Computed values

* HfSiO4 (space group #11): DFT (PBE) ε(0) 13.2; vs experiment: HfSiO4 (amorphous): static permittivity = 15
* Ca2ZrTiO6 (space group #99): rigid-ion Morse (force field) lowest zone-center optical phonon frequency (negative if imaginary) -187.3 cm^-1
* W2SSe2Te (space group #156), P3m1-ordered, unlike-pair fraction 9%: DFT-LDA (remark: doubtful: it includes the strain energy of another functional's geometry) energy measured from that of the P3m1 ordering with an unlike-pair fraction of 22% -4.392 meV/atom
* LiZnAlF6 (space group P312): PW91 C13 59.26 GPa, C33 139.7 GPa, C44 41.93 GPa, ν (Hill average) 0.292, polycrystalline longitudinal sound velocity 6.113 km s⁻¹, transverse wave speed c_T in a polycrystalline solid 3.314 km s⁻¹
* K2PbCuCl6 (space group #225), under 1 GPa pressure: r2SCAN meta-GGA (remark: doubtful) density of states N(E) averaged over approximately E_F ± 0.2 eV 0.165 states/eV per atom
* Fe2P (space group #225): SevenNet-l3i5 (machine-learned potential) cell volume per atom 12.0 Å^3/atom; vs experiment: Fe2P (P-62m): volume = 11.46 Å³/atom (295 K, diffraction)
* HgZnSiTe4 (space group I-4): DFT (PBE) ΔH_f -0.19 eV per atom
* MgSiO3 ilmenite: rigid-ion Morse (force field) structural energy difference relative to the P21/c form 165.1 meV/atom
* Ti3VO6 (space group #6): DFT (PBEsol) shortest bond length from O to its first coordination sphere 1.917 Å, d_max from O to its first coordination shell 2.147 Å
* Mg2Zn2S3Te (space group P3m1): DFT (PBE) cell volume per atom 23.9 Å^3/atom
* TiSiO4 (space group Cmmm), -1% biaxial strain in the (001) plane: DFT (PBE) d_max from Ti to its first coordination shell 1.994 Å, (001) out-of-plane strain 0.596 %
* BaSrHf2O6 (space group P4/mmm): SevenNet-l3i5 (machine-learned potential) cell volume per atom 14.5 Å^3/atom